- rhombohedral AlGaN2 (R3m, rhombohedral), [11-20] axis strained uniaxially by +1.5%: GGA-PBEsol lattice parameter a 3.137 Å, c lattice constant 15.34 Å, theoretical density 4.706 g/cm3, average nearest-neighbor distance 1.906 Å, d_min(Ga–first shell) 1.937 Å, distance from gallium to the furthest atom in its first coordination sphere 1.958 Å
- orthorhombic NbO8TiV2 (Cmmm, orthorhombic): r2SCAN+D3(BJ) (remark: doubtful: it includes the strain energy of another functional's geometry) enthalpy of formation -2.9 eV per atom
- hexagonal B2Co3Y (P6/mmm, hexagonal): LAK mean density of states in a window of roughly ±0.2 eV centred on E_F 0.545 states/eV per atom
- orthorhombic HNaSe (Pbcm, orthorhombic): SevenNet-l3i5 (machine-learned potential) (remark: without LO-TO splitting) ω_max(Γ) 2233 1/cm
- InGaAl2Sb4 (P-4m2): GGA-PBE (remark: without LO-TO splitting) ω_max(Γ) 314 1/cm
- L12 Fe3Ga: GGA-PBEsol average v_F 2.715 10⁵ m/s, maximum local spin moment 2.309 Bohr magnetons, intraband plasma frequency ω_p (isotropic average) 3.318 eV, ρ_0λ averaged over transport directions 17.36 10⁻¹⁶ Ω m²; vs experiment: Fe3Ga (Fm-3m): ordered moment = 1.5 μB (for Fe, 298 K, site A)
- Sn2Ge2SSe3 (Pm): r2SCAN+rVV10 m_h* (harmonic average over directions) 0.572 mₑ
- wurtzite BeTe: GW (G0W0 from PBE) calculated VBM–CBM gap 3.1 eV; vs experiment: BeTe (F-43m): band gap = 2.8 eV
- orthorhombic Al2Ba3Si2 (Immm, orthorhombic): GGA-PBEsol V/N 30 Å^3/atom; vs experiment: volume = 29.86 Å³/atom (diffraction)
- trigonal CO4Si (P321, trigonal): r2SCAN meta-GGA theoretical density 2.552 g/cm3, average nearest-neighbor distance 1.472 Å, lattice parameter a 4.422 Å, c lattice constant 7.999 Å, average nearest-neighbor distance at the 4-coordinate C site 1.419 Å
- tetragonal O6Pb2TiZr (P4/mmm, tetragonal): r2SCAN meta-GGA enthalpy of formation -2.6 eV per atom
- orthorhombic AlAsInSb (Pmm2, orthorhombic): PET-OMAD-S (machine-learned potential) V/N 28 Å^3/atom